| Compound | Space group | Case | Theory | Remark | Result | measured |
|---|---|---|---|---|---|---|
| C2H7N3Se2 | P-1 | - | DFT-r2SCAN | - | electron effective mass m* 1.46 m_0 | - |
| Mo1 Ni1 Ru1 W1 | Pmm2 | - | LAK | - | average DOS within approximately ±0.2 eV of the Fermi level 0.916 states/eV per atom; average band velocity magnitude at EF 3.492 10⁵ m/s | - |
| Al1 As1 In4 P3 Sb1 | P1 | - | DFT-HSE06 | - | calculated band gap Eg 0.85 eV | - |
| Bi2 Cl8 Hg3 S2 | C2/m | -0.8% (100) biaxial strain | PET-MAD-S 1.6+D3(BJ) (machine-learned potential) | - | volume per atom 26.4 Å^3/atom | unstrained Bi2 Cl8 Hg3 S2 (C2/m): volume = 26.40 Å³/atom (293 K, diffraction) |
| As1 B2 Ga2 N3 | P3m1 | under 6 GPa pressure | mBEEF | - | optical reflectivity at a wavelength of 589 nm 68.73 %; refractive index at 589 nm 0.981; optical constant k at λ = 589 nm 2.937; refractive index at 193 nm 1.403; optical constant k at λ = 193 nm 1.843 | - |
| Ga1 Mg1 Ni1 O4 | Imma | - | DFT-r2SCAN | - | average DOS within approximately ±0.4 eV of the Fermi level 0.135 states/eV per atom; spin polarization near the Fermi level 99.48 %; maximum local spin moment 0.907 μB | - |
| Pt8 S7 Se1 | P1 | +0.8% [010] uniaxial strain | CHGNet 0.3.0 (machine-learned potential) | - | volume per atom 18.0 Å^3/atom | - |
| FeIr9Cu2 | P4/mmm | - | PET-OMat-S (machine-learned potential) | - | lowest optical phonon frequency at Γ (imaginary shown as negative) 49.52 cm^-1 | - |
| SrMg2NiF8 | P2/m | spins parallel | M05 | - | calculated band gap Eg 6.52 eV | - |
| Tl2CrFCl3 | Immm | - | HISS | - | maximum local spin moment 3.334 μB | - |
| Ag2 Cs1 Rb1 Te2 | P-3m1 | - | PET-MAD-S 1.6 (machine-learned potential) | - | volume per atom 36.2 Å^3/atom | - |
| In3 Pd2 | P-3m1 | biaxially strained by +2.4% in the (0001) plane, cell otherwise fixed | CHGNet 0.3.0 (machine-learned potential) | - | strain energy Es 9.451 meV/atom; average in-plane stress (σxx + σyy)/2 (tensile > 0) 2.730 GPa | - |
| Al4NPAs2 | P3m1 | on the lattice of Ga4NPAs2 | DFT-r2SCAN | - | average nearest-neighbor distance 2.226 angstrom; average distance from the Al site to its first coordination shell 2.309 angstrom | - |
| C8H6Te2 | P2_1/c | under 1.5 GPa pressure | OFR2 | - | calculated min. direct gap 1.852 eV | - |
| Ag1 Al4 Ni3 | P-4m2 | - | MACE-MPA-0 (machine-learned potential) | - | bulk modulus 128 GPa | - |
| Ca2HfBiO6 | R3 | +1% uniaxial strain along [1-100] | DFT-r2SCAN | - | mean lateral strain ε_lat -0.347 % | - |
| B1 Se2 Ta2 | R-3m | - | optB88-vdW | - | average DOS within approximately ±0.2 eV of the Fermi level 0.336 states/eV per atom | - |
| Ba3 O5 Pb1 | P-43m | - | DFT-PBEsol | - | electron effective mass m* 0.40 m_0 | - |
| C14H14N4Se6 | P-1 | - | r2SCAN+D3(BJ) | - | formation enthalpy 0.04 eV per atom | - |
| C4H10O | P1 | at 3 GPa | HSE06+D3(BJ) | without LO-TO splitting | highest optical phonon frequency at Γ 3447 cm^-1 | - |
| Au1 Cl6 Cs2 Cu1 | I4/mmm | - | DFT-r2SCAN | - | volume per atom 28.2 Å^3/atom | - |
| tetragonal barium tungsten oxide | - | -3.6% [001] uniaxial strain | DFT-HSE06 | - | calculated min. direct gap 6.333 eV; strain energy Es 4.461 meV/atom; σ_uniaxial (tensile > 0) -2.209 GPa | - |
| Fe2 Se4 Sr1 | I4/m | biaxially strained by +2.4% in the (001) plane, cell otherwise fixed | DFT-HSE06 | - | calculated band gap Eg 0.00 eV | - |
| ytterbium dichloride (YbCl2) | P-3m1 | - | r2SCAN+D3(BJ) | doubtful: two programs disagree under rVV10 | hole effective mass (harmonic mean over directions) 9.304 m_0 | - |